DFT results

1. TaRuGe (Pnma): optB86b-vdW (remark: doubtful: it includes the strain energy of another functional's geometry) formation energy from the elements -0.3 eV atom⁻¹
2. LaCoInGaBi (Pmm2), 2/2 superlattice: HSE06 hybrid DFT formation energy from the elements -0.3 eV atom⁻¹
3. ordered Mo₀.₅W₀.₅Cr₅ (Pmmm), 1/1 superlattice: DFT (PBEsol) formation energy from the elements 0.1 eV atom⁻¹
4. Na₂GeO₃ (sodium germanate) (Cmc2₁): HSE06 hybrid DFT formation energy from the elements -1.9 eV atom⁻¹
5. CaHgGe (P6₃/mmc): r2SCAN meta-GGA formation energy from the elements -0.5 eV atom⁻¹
6. Sr₂Cu₂AlGaN₂ (P2₁/m), 2/2 superlattice: PET-MAD-S 1.6 (machine-learned potential) formation energy from the elements -0.6 eV atom⁻¹
7. LiSmTeSe (R3m), 1/1 superlattice: r2SCAN meta-GGA (remark: doubtful: the run may have ended in a false, metastable or unconverged electronic or spin state) formation energy from the elements -1.6 eV atom⁻¹
8. LaZnAl₂Ge (I4mm): PET-OMat-S (machine-learned potential) formation energy from the elements -0.5 eV atom⁻¹
9. Cu₂SnSb (P-6m2): r2SCAN meta-GGA formation energy from the elements 0.0 eV atom⁻¹
10. Heusler MnCo₂Si (Fm-3m): mBEEF (remark: doubtful: it includes the strain energy of another functional's geometry) formation energy from the elements -0.5 eV atom⁻¹; vs experiment: formation enthalpy -169.6 kJ/mol (powder, 298 K, high-temperature direct synthesis calorimetry)
11. Fe₃Co₃Pt₂ (Pmm2), 1/1 superlattice: DFT (PBEsol) formation energy from the elements -0.1 eV atom⁻¹
12. Zr4NiCo (I422): DFT-LDA (remark: doubtful: it includes the strain energy of another functional's geometry) formation energy from the elements -0.3 eV atom⁻¹
13. NbNiGe (Pnma): DFT (PBEsol) formation energy from the elements -0.6 eV atom⁻¹
14. V₂IrRh (Cmmm), 1/1 superlattice: DFT (PBEsol) formation energy from the elements -0.5 eV atom⁻¹
15. CoIrNiPtCu6 (Pm), 1 + 1 superlattice: HSE06 hybrid DFT (remark: doubtful: it includes the strain energy of another functional's geometry) formation energy from the elements 0.0 eV atom⁻¹
16. MgNb₂C (R-3m): DFT (PBEsol) formation energy from the elements -0.3 eV atom⁻¹
17. SrCuP (P-6m2): DFT (PBEsol) formation energy from the elements -0.8 eV atom⁻¹
18. NbVRu₄Zn₂ (P4/mmm), 1/1 superlattice: DFT-LDA (remark: doubtful: it includes the strain energy of another functional's geometry) formation energy from the elements -0.2 eV atom⁻¹
19. rhombohedral BiAlO₃: DFT-LDA (remark: doubtful: it includes the strain energy of another functional's geometry) formation energy from the elements -2.6 eV atom⁻¹
20. Fe₂CoAl₂Ga₂ (Cmm2), 2/2 superlattice: r2SCAN meta-GGA formation energy from the elements -0.1 eV atom⁻¹
21. CaHfSb2 (R-3m): r2SCAN meta-GGA formation energy from the elements -0.9 eV atom⁻¹
22. CdTiAl₂ (P4/mmm): rev-vdW-DF2 formation energy from the elements -0.2 eV atom⁻¹
23. VMoB₃ (C2/m), 2/2 superlattice: MACE-MPA-0 (machine-learned potential) formation energy from the elements -0.6 eV atom⁻¹
24. Ti₂Ni₃CuGa₂ (P3m1): PET-OMat-S (machine-learned potential) formation energy from the elements -0.4 eV atom⁻¹
25. Sc₂ZrO (P6₃/mmc): SevenNet-l3i5 (machine-learned potential) (remark: doubtful: it relaxed to a cell whose proportions differ from the given one's by over 8%) formation energy from the elements -1.2 eV atom⁻¹
26. NbVCr₄ (F-43m), 1/1 superlattice: revTPSS formation energy from the elements 0.0 eV atom⁻¹
27. PdPtSi (P4/nmm), 1/1 superlattice: r2SCAN meta-GGA formation energy from the elements -0.7 eV atom⁻¹
28. Nb₅V₅Cr₂ (Pmma), 2/2 superlattice: DFT (PBEsol) formation energy from the elements 0.0 eV atom⁻¹
29. Ti₂Ni₂SiGe (Pmc2₁), 4/4 superlattice: HSE06 hybrid DFT formation energy from the elements -0.8 eV atom⁻¹
30. ZrSnS₄ (I-4): PET-OMat-S (machine-learned potential) formation energy from the elements -0.8 eV atom⁻¹
31. Mn₄FeCoNi₂ (Pmmm), 1/1 superlattice: DFT (PBEsol) (remark: doubtful) formation energy from the elements 0.0 eV atom⁻¹
32. Pt2Mo-type MoNi₂: RPA@r2SCAN formation energy from the elements 0.0 eV atom⁻¹